We ran HSE06@PBE on the (10-11) surface of GaAlO3 [R-3] (4.0 Å film) and found that its calculated band gap is 4.36 eV. When GaAlO3 (alloy, R-3c) is measured, the band gap is 6.45 eV (film, XPS energy-loss onset).